{"compound": "Ta₃P₄", "space_group": "Immm", "method": "rSCAN", "calculated band-gap energy [eV]": 0.00}
{"compound": "Sr₂Sc₂O₅", "space_group": "P4/mmm", "system": "uniaxial [100] strain of -3%", "method": "DFT-r2SCAN", "calculated band-gap energy [eV]": 2.51}
{"compound": "CoAl2TeO8", "space_group": "Cmmm", "method": "HSEsol", "calculated band-gap energy [eV]": 1.73}
{"compound": "Hf₂CrZn", "space_group": "P4/mmm", "system": "at the lattice parameters of Ti₂CrZn", "method": "DFT-HSE06", "calculated band-gap energy [eV]": 0.00}
{"compound": "B4 MgSe", "method": "HSE06@PBE", "calculated band-gap energy [eV]": 3.56, "measured": "MgSe (zincblende, F-43m): band gap 4.0 eV"}
{"compound": "BaFeSbO₆", "space_group": "P312", "method": "DFT-HSE06", "calculated band-gap energy [eV]": 2.43}
{"compound": "chalcopyrite AgAlS₂", "space_group": "I4̄2d", "system": "biaxially strained by -2% in the (100) plane", "method": "DFT-HSE06", "calculated band-gap energy [eV]": 3.18, "measured": "unstrained AgAlS2 (chalcopyrite, I-42d): band gap 3.13 eV"}
{"compound": "Ba₄AsTe₂I", "space_group": "I4/mmm", "system": "at the lattice parameters of Ba₄SbTe₂I", "method": "DFT-HSE06", "calculated band-gap energy [eV]": 1.47}
{"compound": "Cd₃Y₄Fe₂", "space_group": "P2/m", "system": "nonmagnetic calculation", "method": "HISS", "calculated band-gap energy [eV]": 0.00}
{"compound": "Sc₂S₃", "space_group": "Fddd", "method": "DFT-r2SCAN", "calculated band-gap energy [eV]": 1.38, "measured": "band gap 2.53 eV (powder, diffuse reflection spectroscopy)"}
{"compound": "Ti₆Sn₂As", "space_group": "P6̄2m", "method": "DFT-HSE06", "calculated band-gap energy [eV]": 0.00}
{"compound": "MoAg4", "space_group": "I4/mmm", "method": "vdW-DF-cx", "calculated band-gap energy [eV]": 0.00}